formula & space group & system & method & result & measured \\
\hline
FeSi-type ruthenium monosilicide & No. 198 & Fe on the Ru site, 1 out of 32 & PBE & unit cell dimension a 4.728 Å; mean dopant–neighbour distance over the 13 closest atoms 2.668 Å; ΔV$_{atom}$/V$_{atom}$ -0.492 % & - \\
filled skutterudite LaFe$_4$P$_{12}$ & - & - & PBEsol & unit cell dimension a 7.743 Å & a = 7.832 Å (powder) \\
luzonite-type Ga3InP4 & P-43m & - & PBEsol & unit cell dimension a 5.547 Å & - \\
NaLiTaNbO6 & R3 & Cd substituting for Li, 1 in 4 & PBEsol & unit cell dimension a 5.303 Å; c 15.07 Å; mean dopant–neighbour distance over the 6 closest atoms 2.321 Å; ΔV$_{atom}$/V$_{atom}$ 2.367 % & - \\
NbWTi₂O₈ & Pm, monoclinic & - & r²SCAN & unit cell dimension a 4.765 Å; cell parameter along the b axis 2.899 Å; c 9.522 Å; ρ$_{calc}$ 6.319 g cm⁻³; mean nearest-neighbour (NN) spacing 1.950 Å; lattice angle β of the conventional cell 90.13 deg & - \\
trigonal Cd$_3$Se$_2$Te & No. 156 & As on the Se site (site 1 of 2), 1 out of 18 & r²SCAN & unit cell dimension a 4.423 Å; c 10.93 Å; mean dopant–neighbour distance over the 4 closest atoms 2.574 Å; ΔV$_{atom}$/V$_{atom}$ -0.151 % & - \\
triclinic Hf$_2$ZrSi$_3$N$_8$ & No. 1 & - & PBEsol & unit cell dimension a 5.730 Å; cell parameter along the b axis 5.735 Å; c 5.752 Å & - \\
trigonal Ga$_4$TeSe$_3$ & No. 156 & Hg on the Ga site (site 2 of 4), 1 out of 16 & PBE+D3(BJ) & unit cell dimension a 3.831 Å; c 16.33 Å; mean dopant–neighbour distance over the 4 closest atoms 2.773 Å; ΔV$_{atom}$/V$_{atom}$ 0.099 % & - \\
chalcopyrite CuGaSe2 & I-42d & Cl substituting for Se, 1 in 20 & PBEsol & unit cell dimension a 5.579 Å; c 11.14 Å; mean dopant–neighbour distance over the 4 closest atoms 2.549 Å; ΔV$_{atom}$/V$_{atom}$ 1.002 % & - \\
TaS2 & R-3m & - & PBE+D3(BJ) & unit cell dimension a 3.328 Å; c 17.83 Å; ρ$_{calc}$ 7.136 g cm⁻³; mean nearest-neighbour (NN) spacing 2.466 Å; average layer spacing d$_{avg}$ 5.944 Å & TaS2 (hexagonal): density 6.86 g/cm³ (298 K) \\
orthorhombic chlorine trifluoride & No. 36 & - & rev-vdW-DF2 & unit cell dimension a 5.264 Å; cell parameter along the b axis 7.195 Å; c 6.180 Å; ρ$_{calc}$ 2.623 g cm⁻³; mean nearest-neighbour (NN) spacing 1.714 Å; Cl–neighbour distance averaged over the 2 closest atoms 1.682 Å & ClF3 (solid, Pnma): density 2.53 g/cm³ (153 K) \\
C54 titanium digermanide & - & Ta on the Ti site, 25% Ta substitution & r²SCAN & unit cell dimension a 5.030 Å; cell parameter along the b axis 8.627 Å; c 8.772 Å; mean dopant–neighbour distance over the 10 closest atoms 2.795 Å; ΔV$_{atom}$/V$_{atom}$ 0.295 % & - \\
In2AlP3 & P3m1 & Hg substituting for In (site 2 of 2), 25% Hg & PBE & unit cell dimension a 4.080 Å; c 10.12 Å; mean dopant–neighbour distance over the 4 closest atoms 2.564 Å; ΔV$_{atom}$/V$_{atom}$ -0.607 % & - \\
trigonal Al$_2$BAs$_3$ & No. 156 & - & PBEsol & unit cell dimension a 3.801 Å; c 9.510 Å; ρ$_{calc}$ 4.040 g cm⁻³; mean nearest-neighbour (NN) spacing 2.267 Å; minimum atomic pair distance r$_{min}$ 2.073 Å & - \\
triclinic GeSi$_2$ & No. 1 & In on the Si site (site 4 of 8), 1 out of 16 & PBE & unit cell dimension a 3.951 Å; cell parameter along the b axis 6.830 Å; c 10.55 Å; mean dopant–neighbour distance over the 4 closest atoms 2.569 Å; ΔV$_{atom}$/V$_{atom}$ 2.589 % & - \\
Ga₂InAlO₆ & #146 & Hg incorporated on the Al sublattice (Hg(Al)), on 1 of 4 sublattice sites & r²SCAN & unit cell dimension a 5.128 Å; c 13.69 Å; mean dopant–neighbour distance over the 6 closest atoms 2.230 Å; ΔV$_{atom}$/V$_{atom}$ 3.079 % & - \\
rhombohedral ZrTaC$_2$ & No. 166 & W on the Ta site, 12.5% W substitution & PBEsol & unit cell dimension a 3.202 Å; c 15.78 Å; mean dopant–neighbour distance over the 6 closest atoms 2.209 Å; ΔV$_{atom}$/V$_{atom}$ -0.534 % & - \\
ScSbSeTe$_2$ & - & nanosheet & PBEsol & unit cell dimension a 4.060 Å; thickness t measured between outermost atomic centres 6.828 Å & - \\
orthorhombic Hf$_2$CSi & No. 44 & - & r²SCAN & unit cell dimension a 3.106 Å; cell parameter along the b axis 7.550 Å; c 4.954 Å & - \\
trigonal GaAlAs$_2$ & No. 156 & C on the As site (site 1 of 6), 1 out of 18 & r²SCAN & unit cell dimension a 3.947 Å; c 19.58 Å; mean dopant–neighbour distance over the 4 closest atoms 2.007 Å; ΔV$_{atom}$/V$_{atom}$ -3.608 % & - \\
orthorhombic Hf$_3$TiN$_2$ & No. 38 & - & PBEsol & unit cell dimension a 3.180 Å; cell parameter along the b axis 7.514 Å; c 7.231 Å; ρ$_{calc}$ 11.75 g cm⁻³; mean nearest-neighbour (NN) spacing 2.152 Å; minimum atomic pair distance r$_{min}$ 2.094 Å & - \\
rhombohedral InAlSb$_2$ & No. 160 & - & PBEsol & unit cell dimension a 4.482 Å; c 21.95 Å & - \\
monoclinic W$_2$MoGeSi$_5$ & No. 8 & - & PBE & unit cell dimension a 7.942 Å; cell parameter along the b axis 4.593 Å; c 7.950 Å & - \\
tetragonal AuIn$_2$ & No. 129 & - & PBE & unit cell dimension a 3.693 Å; c 10.64 Å; ρ$_{calc}$ 9.764 g cm⁻³; mean nearest-neighbour (NN) spacing 3.081 Å; minimum atomic pair distance r$_{min}$ 2.944 Å & AuIn2 (Fm-3m): density 10.3 g/cm³ \\
monoclinic Os$_2$P$_2$NCl & No. 7 & - & LDA & unit cell dimension a 5.567 Å; cell parameter along the b axis 5.598 Å; c 5.592 Å; ρ$_{calc}$ 9.978 g cm⁻³; mean nearest-neighbour (NN) spacing 2.091 Å; lattice angle β of the conventional cell 110.0 deg & - \\
BaS & I4/mmm & Sb substituting for S, under +1% of biaxial strain in the (001) plane, 12.5% Sb & PBEsol & unit cell dimension a 4.544 Å; c 6.439 Å; mean dopant–neighbour distance over the 6 closest atoms 3.320 Å; ΔV$_{atom}$/V$_{atom}$ 1.732 % & - \\
rhombohedral Ru$_4$GeSi$_3$ & No. 146 & B on the Si site, 1 out of 12 & PBEsol & unit cell dimension a 6.610 Å; c 8.242 Å; mean dopant–neighbour distance over the 13 closest atoms 2.679 Å; ΔV$_{atom}$/V$_{atom}$ -1.127 % & - \\
rhombohedral SiSn & No. 160 & Bi on the Sn site (next to 4 Sn), 1 out of 16 & PBEsol & unit cell dimension a 4.225 Å; c 41.93 Å; mean dopant–neighbour distance over the 4 closest atoms 2.869 Å; ΔV$_{atom}$/V$_{atom}$ 0.725 % & - \\
rutile GeO2 & P42/mnm & - & PBEsol & unit cell dimension a 4.426 Å; c 2.887 Å & a = 4.397, c = 2.863 Å (diffraction) \\
monoclinic MnFe$_2$Ni$_9$ & No. 10 & Cu on the Ni site (site 2 of 4), 1 out of 18 & PBE & unit cell dimension a 5.027 Å; cell parameter along the b axis 3.566 Å; c 7.961 Å; mean dopant–neighbour distance over the 12 closest atoms 2.532 Å; ΔV$_{atom}$/V$_{atom}$ 0.435 % & - \\
BiSb$_3$Se$_4$Te$_2$ & - & nanosheet & PBEsol & unit cell dimension a 4.104 Å; cell parameter along the b axis 7.122 Å; thickness t measured between outermost atomic centres 7.179 Å & - \\
cubic ruthenium ditelluride & - & - & r²SCAN & unit cell dimension a 6.442 Å & a = 6.36 Å (C2 (pyrite type)) \\